Simulation summary

When HfNbCSn (P6₃mc, #186) is calculated with r2SCAN+SOC, the density of states within about 0.2 eV of the Fermi level is 0.510 states/eV per atom.
When Cd substituting for Al (site 2 of 2) in Al₃Ru₆Nb₂Ti (C2/m, #12) (substituted fraction x = 1/6) is calculated with r2SCAN+rVV10+SOC, the density of states within about 0.4 eV of the Fermi level is 0.568 states/eV per atom.
We ran r2SCAN+SOC on Cd substituting for Ag (next to 8 Ag, 2 Al and 2 In) in ordered Ag₃In₀.₅Al₀.₅ (P4/mmm, #123) (substituted fraction x = 1/24) (remark: doubtful: it includes the strain energy of another functional's geometry) and found that its substitution energy is 0.04 eV.
When fluorite NpO₂ is calculated with HSE06, the calculated band gap is 2.57 eV. Experiment gives NpO2 (Fm-3m) a band gap of 2.85 eV (film, 295 K, optical absorption).
When Zn₂AuLaGe (I4mm, #107) is calculated with PET-OMat-S (machine-learned potential), the formation energy is -0.60 eV/atom.
We ran PBEsol on Si substituting for Sb (site 1 of 4) in ordered In₀.₇₅Al₀.₂₅As₀.₅Sb₀.₅ (Cm, #8) (substituted fraction x = 1/8) and found that its substitution energy is 0.96 eV.
When a neutral N interstitial defect in Al₅Pt₄Rh (P4/m, #83) (30-atom supercell) is calculated with r2SCAN, the density of states within about 0.4 eV of the Fermi level is 0.271 states/eV per atom.
When RhFe₄Cr (F4̄3m, #216) is calculated with PBEsol+DMFT, the largest lasting moment of a d shell in the paramagnet is 1.389 μB and the largest instantaneous moment of a d shell is 2.625 μB.